DFT results

At the PBE+U level, the cobalt tantalum oxide CoTaO4 (space group I4_1md) shows a cell parameter a of 6.604 angstrom and a c-axis lattice parameter of 6.143 angstrom. At the GGA-PBEsol level, Cs2AgScCl6 (space group P4/mmm) shows a V/N of 28.3 A^3/atom. At the GGA-PBEsol level, RhAuSn2 (space group P-3m1) shows a near-Fermi-level density of states (DOS, window half-width ≈ 0.2 eV) of 0.447 states/eV per atom and a mean Fermi speed of 8.106 10⁵ m/s. At the PET-OMAD-S (machine-learned potential) level, the scandium yttrium nitride Sc2YN3 (space group P-3m1) shows a formation energy per atom of -1.98 eV per atom. At the GW (G0W0@PBE) level, the sodium magnesium fluoride Na2MgF4 (space group I4/mmm) shows a computed lowest direct band-gap energy E_dir of 10.32 eV. Measurements on unstrained AlAs (zincblende, F-43m) find a bulk modulus of 77 GPa. At the PET-MAD-S 1.6 (machine-learned potential) level, wurtzite aluminum arsenide (on the lattice of GaAs) shows a bulk modulus of 71 GPa. According to rev-vdW-DF2, C1 Nb2 Si1 (space group Pmmn) (remark: doubtful: it includes the strain energy of another functional's geometry) has a formation energy per atom of -0.38 eV per atom. At the PBE+D3(BJ) level, the calcium selenide CaSe2 (space group I4/mmm) (+1% uniaxial strain along [001]) shows a strain energy per atom of 0.289 meV atom⁻¹ and a uniaxial tensile stress (negative in compression) of 0.410 GPa. According to HSE, the zirconium chromium nitride Zr4Cr3N7 (space group C2/m) has a total magnetic moment per atom of 0.57 μB/atom. At the GGA-PBE level, the sodium lithium chloride NaLiCl2 (space group P4/mmm) (-1.5% biaxial strain in the (001) plane) shows a cell parameter a of 3.805 angstrom, a c-axis lattice parameter of 5.509 angstrom, a calculated density of 2.099 g/cm3, an average nearest-neighbor distance ⟨d_NN⟩ of 2.691 angstrom, a shortest Li nearest-neighbour distance of 2.691 angstrom and a distance from lithium to the furthest atom in its first coordination sphere of 2.755 angstrom. At the HSE06@PBE level, the lead lanthanum aluminum oxide PbLaAlO4 (space group I4mm) shows a computed band gap of 3.38 eV. At the GGA-PBE level, Ni4N (space group Pm-3m) (+0.5% biaxial strain in the (110) plane) shows a near-Fermi-level density of states (DOS, window half-width ≈ 0.2 eV) of 1.585 states/eV per atom, a DOS spin polarization near E_F of -61.89 %, a highest spin magnetic moment among all atomic sites of 0.712 μ_B, a strain energy per atom of 0.368 meV atom⁻¹ and a mean in-plane stress (negative in compression) of 0.987 GPa. At the PBE+D3 level, As1 Br1 Cd2 (space group R3m) shows a V/N of 31.7 A^3/atom. At the PET-OMat-S+D3(BJ) (machine-learned potential) level, VCl2 (space group C2/m) (+1.5% shear strain between [010] and [001]) (remark: doubtful: it relaxed to a cell whose proportions differ from the given one's by over 8%) shows a strain energy per atom of 0.091 meV atom⁻¹ and a shearing stress of 0.096 GPa. At the HSE06@PBE level, InAl5N6 (space group Cm) shows a computed lowest direct band-gap energy E_dir of 3.916 eV. According to GGA-PBEsol, Bi2TiAlO6 (space group Amm2) has a V/N of 11.8 A^3/atom. According to MACE-MPA-0 (machine-learned potential), the potassium zinc oxide K2Zn6O7 (space group P4_2/mnm) (-2.4% biaxial strain in the (001) plane, other dimensions held) has a strain energy per atom of 9.542 meV atom⁻¹ and a mean in-plane stress (negative in compression) of -4.921 GPa. At the vdW-DF level, HfPt2Se6 (space group P-3m1) (+1% uniaxial strain along [1-100], other dimensions held) shows a near-Fermi-level density of states (DOS, window half-width ≈ 0.2 eV) of 0.112 states/eV per atom. At the LDA level, the gallium aluminum arsenide GaAl3As4 (space group Cm) (+1.5% shear strain between [001] and [010]) shows a hole effective mass m_h* harmonically averaged over directions of 0.230 m0, a strain energy per atom of 0.652 meV atom⁻¹ and a shearing stress of 0.621 GPa. According to PET-MAD-S 1.6 (machine-learned potential), the scandium cadmium antimonide Sc2Cd3Sb4 (space group P-43m) (at 1 GPa) has a V/N of 31.6 A^3/atom. According to r²SCAN, the strontium lead zirconium oxide Sr2PbZrO6 (space group Fm-3m) (remark: doubtful) has a hole effective mass m_h* harmonically averaged over directions of 1.294 m0. According to HSE06@PBE, the zirconium tin platinum selenide ZrSnPtSe6 (space group R3) (-1.6% biaxial strain in the (0001) plane) has a computed lowest direct band-gap energy E_dir of 1.848 eV. At the LAK level, Pt1 Se1 Te1 (space group P3m1) shows a near-Fermi-level density of states (DOS, window half-width ≈ 0.2 eV) of 0.261 states/eV per atom and a mean Fermi speed of 5.325 10⁵ m/s. According to MACE-MPA-0 (machine-learned potential), the cesium lanthanum tin oxide CsLaSn2O6 (space group I-42m) has a wavenumber of the lowest-lying optical phonon at the Brillouin zone centre (negative if imaginary) of -110.0 cm-1. Experimentally, MgWO4 (P2/c) has an optical gap of 4.17 eV (at an unstated temperature, by ultraviolet–visible spectroscopy, on a sample made by solid-state reaction). According to r2SCAN0, magnesium tungstate (space group Cmcm) has a computed lowest direct band-gap energy E_dir of 7.252 eV. According to GGA-PBE, the iron nickel boride FeNiB2 (space group Pmc2_1) (remark: doubtful) has a near-Fermi-level density of states (DOS, window half-width ≈ 0.2 eV) of 0.214 states/eV per atom. At the GGA-PBEsol level, the tin cadmium sulfide SnCdS2 (space group P4/mmm) shows a V/N of 21.6 A^3/atom. Experimentally, unstrained Al2O3 (R-3c) has a volume of 8.50 Å³/atom (diffraction). At the r²SCAN level, Al2O3 (space group R3m) (+0.75% biaxial strain in the (0001) plane) shows a V/N of 9.1 A^3/atom. At the GGA-PBE level, the magnesium zinc sulfide MgZn5S6 (space group Cm) (+3% uniaxial strain along [001]) shows a strain energy per atom of 4.000 meV atom⁻¹ and a uniaxial tensile stress (negative in compression) of 2.166 GPa. According to RPBE, ZrTi2N2O (space group I4mm) (+1% biaxial strain in the (100) plane) has a near-Fermi-level density of states (DOS, window half-width ≈ 0.2 eV) of 0.516 states/eV per atom, a strain energy per atom of 2.374 meV atom⁻¹ and a mean in-plane stress (negative in compression) of 3.255 GPa. At the SevenNet-l3i5+D3(BJ) (machine-learned potential) level, the hafnium molybdenum oxide HfMoO5 (space group Pmn2_1) (-1.2% uniaxial strain along [010]) shows a strain energy per atom of 1.488 meV atom⁻¹ and a uniaxial tensile stress (negative in compression) of -2.703 GPa. According to GGA-PBE, the strontium hafnium titanium oxide Sr3HfTiO7 (space group I4mm) has a computed band gap of 1.87 eV.